Calculations on MgSr (space group #221) with MACE-MPA-0 (machine-learned potential) yield a Hill shear modulus of 13.89 GPa, an aggregate Young's modulus Y (VRH) of 33.84 GPa, an elastic stiffness c11 of 30.36 GPa, an elastic stiffness c12 of 14.84 GPa, an elastic stiffness c44 of 20.50 GPa and a Poisson's ratio (Voigt–Reuss–Hill average) of 0.218.

Calculations on anatase TiO2 (space group I41/amd) (-1% biaxial strain in the (001) plane) with WC yield a V/N of 11 Å³ per atom. Experiment gives unstrained TiO2 (I41/amd) a volume of 12.01 Å³/atom (diffraction).

Calculations on Ti2NbWC3 (space group Cm) (-1.2% biaxial strain in the (001) plane) with PET-MAD-S 1.6 (machine-learned potential) yield a strain energy of 4.959 meV per atom and an average in-plane stress (tensile positive) of -5.708 GPa.

With mBEEF, we obtain for Ni2Cu4Al7Sn (space group #6) a near-Fermi-level density of states (DOS, window half-width ≈ 0.4 eV) of 0.283 states/eV per atom.

Calculations on CrPt2In (space group #123) (ε_biax = -1.2% in the (001) plane) with DFT-HSE06 (remark: doubtful: the cells may be in different spin or electronic states, so their differences needn't come from the stated change) yield a magnetization M of 0.0 Bohr magnetons per atom.

With DFT-r2SCAN, we obtain for Cr7Ge (space group #200) (remark: doubtful: two programs disagree under PBEsol) a k at 589 nm of 4.835.

With PBE0@PBE, we obtain for SrCaSn2O6 (space group #123) a calculated minimum direct band gap of 4.901 eV.

With LAK, we obtain for B13P2 (space group R-3m) (remark: doubtful: it includes the strain energy of another functional's geometry) an E_form of 0.1 eV atom⁻¹. In experiments on B13P2 (R-3m), the formation enthalpy is -167 kJ/mol (298 K).

With DFT (LDA), we obtain for Sc2In3YP6 (space group #156) a near-Fermi-level density of states (DOS, window half-width ≈ 0.4 eV) of 0.252 states/eV per atom.

Calculations on CaH2Se2 (space group #164) with r²SCAN+rVV10 yield a compression modulus of 18 GPa.

Calculations on Na6O2ClBr (space group #65) with DFT-HSE06 yield a calculated minimum direct band gap of 3.325 eV.

Calculations on CO2 (space group #136) with r²SCAN-L yield a me* of 0.73 m₀.

With DFT-r2SCAN, we obtain for Sr4Ca2SnGeSe8 (space group C2/m) (+3.6% shear strain between [001] and [010]) a strain energy of 5.639 meV per atom and a shearing stress of 1.771 GPa.

Calculations on ordered Sn0.25Ge0.375Si0.375 (space group #38) with SevenNet-l3i5 (machine-learned potential) yield a V/N of 25 Å³ per atom.

Calculations on a sheet of Al2SeS (on the lattice of Ga2SeS) with HSE06@PBE yield a calculated VBM–CBM gap of 2.7 eV.

Calculations on ordered NaBr0.5I0.5 (space group #74) with DFT-r2SCAN yield a compression modulus of 19 GPa.

With PET-OMAD-S (machine-learned potential), we obtain for Cu2InGa4 (space group #12) (ε_biax = -1.5% in the (100) plane) a V/N of 17 Å³ per atom.

Calculations on Ba6TiO8 (space group #225) with DFT-r2SCAN yield a calculated VBM–CBM gap of 2.4 eV.

Calculations on PtFe2Ni5 (space group #65) with DFT (LDA) yield a magnetization M of 1.1 Bohr magnetons per atom.

Calculations on Ta5Ni (space group #65) with PBEsol+DMFT yield a largest lasting magnetic moment of any d shell in the paramagnetic regime of 0.102 μ_B, a maximum short-time (τ = 0) d-shell moment of 1.081 μ_B and a quasiparticle mass renormalization of 1.066.

Calculations on C6H7FO3 (space group P1) with rVV10 yield a V/N of 8 Å³ per atom. Experiment gives C6H7FO3 (P1) a volume of 8.39 Å³/atom (150 K, diffraction).

With DFT-r2SCAN, we obtain for Nb3MoN3 (space group Immm) a unit cell dimension a of 4.368 Å, a b-axis length of 4.373 Å, a c-axis length of 8.509 Å, a calculated density of 8.514 g/cm³ and a mean nearest-neighbour distance of 2.149 Å.

With DFT-PBEsol, we obtain for Ca3In2O6 (space group #139) (at 6 gigapascals) a V/N of 14 Å³ per atom.

With DFT-PBEsol, we obtain for Fe2Pt6CuAg (space group #8) a magnetization M of 0.8 Bohr magnetons per atom.

Calculations on MgVBr6 (space group #148) (ε_biax = +3% in the (0001) plane) with DFT-r2SCAN yield a relative change in the (0001) interplanar spacing of -1.716 %.

Calculations on NiPd3Au3Al (space group #40) with DFT-r2SCAN yield an E_form of -0.3 eV atom⁻¹.

Calculations on CdI2-type HfS2 with r²SCAN+D3(BJ) yield a reciprocal of the direction-averaged inverse hole effective mass of 0.783 m₀.

With r²SCAN+D3(BJ), we obtain for GeAsSe (space group #52) (+2.25% (001) biaxial strain, out-of-plane dimension fixed) a me* of 0.38 m₀.

With DFT-HSE06, we obtain for ordered TiS0.5Se1.5 (space group #25) (remark: doubtful) a calculated VBM–CBM gap of 0.2 eV.

Calculations on CuPN2 (space group #122) (+1.6% (100) biaxial strain, out-of-plane dimension fixed) with DFT-HSE06 (remark: doubtful) yield a reciprocal of the direction-averaged inverse hole effective mass of 1.600 m₀.

With DFT-PBEsol, we obtain for CsAgC2 (space group #131) a compression modulus of 24 GPa.

With optB86b-vdW, we obtain for YCo2Ga2 (space group #139) a near-Fermi-level density of states (DOS, window half-width ≈ 0.2 eV) of 0.563 states/eV per atom.